{"formula": "CuZnO2", "sg": "R-3m, #166", "case": "at 12 GPa", "xc": "HSEsol", "largest spin moment on one atom [μB]": 0.629}
{"formula": "CdZn2O3", "sg": "P3m1, #156", "xc": "LAK", "theoretical band gap [eV]": 0.65}
{"formula": "cubic perovskite lead metastannate", "sg": "Pm-3m, #221", "expt.": "PbSnO3 (Fd-3m): volume = 15.39 Å³/atom (diffraction)", "xc": "PET-OMat-S (machine-learned potential)", "volume [Å³ per atom]": 14.1}
{"formula": "NbWC", "sg": "P3m1", "case": "-0.5% uniaxial strain along [11-20]", "xc": "vdW-DF-C09", "volume [Å³ per atom]": 13.1}
{"formula": "α-lithium nitride", "case": "-1.5% biaxial strain in the (10-10) plane", "expt.": "unstrained Li3N (P6/mmm): volume = 11.36 Å³/atom (diffraction)", "xc": "PBEsol", "volume [Å³ per atom]": 10.6}
{"formula": "GeSiO4", "sg": "Cmmm, #65", "case": "-1% biaxial strain in the (100) plane", "xc": "PBEsol", "longest distance from Si to its first shell of neighbours [Å]": 1.803, "strain normal to the (100) plane [%]": 0.373}
{"formula": "SrCaSn2O6", "sg": "Fm-3m, #225", "case": "at 2.5 GPa", "xc": "PBE+D3", "volume [Å³ per atom]": 13.5}
{"formula": "SnSi4C5", "sg": "P3m1", "xc": "PBEsol", "lattice constant a [Å]": 3.179, "lattice constant c [Å]": 13.07, "density [g/cm³]": 4.227, "mean distance to the nearest neighbour [Å]": 1.904, "shortest distance from Sn to its first shell of neighbours [Å]": 2.051, "longest distance from Sn to its first shell of neighbours [Å]": 2.187}
{"formula": "Ti", "sg": "P6/mmm", "case": "+3% biaxial strain in the (10-10) plane, other dimensions held", "xc": "MEAM (force field)", "remark": "without LO-TO splitting", "highest zone-center phonon [cm⁻¹]": 195}
{"formula": "Y9Fe10Si10", "sg": "Immm", "xc": "PBE", "magnetic moment [μB per atom]": 0.00}
{"formula": "ReAg", "sg": "Cmmm, #65", "xc": "PET-OMat-S (machine-learned potential)", "volume [Å³ per atom]": 16.3}
{"formula": "rock-salt ZrC", "sg": "Fm-3m", "xc": "PBEsol", "density of states within about 0.2 eV of the Fermi level [states/eV per atom]": 0.152, "mean Fermi velocity [10⁵ m/s]": 5.633}